InCuFe2Se4 (I-42m): calculated and measured properties

Lattice constant c
- calculated, DFT (PBEsol): 11.22 Å
- calculated, DFT (r2SCAN): 11.63 Å
- experiment: 11.495 Å (powder X-ray diffraction)

Lattice constant a
- calculated, DFT (PBEsol): 5.629 Å
- calculated, DFT (r2SCAN): 5.681 Å
- experiment: 5.769 Å (powder X-ray diffraction)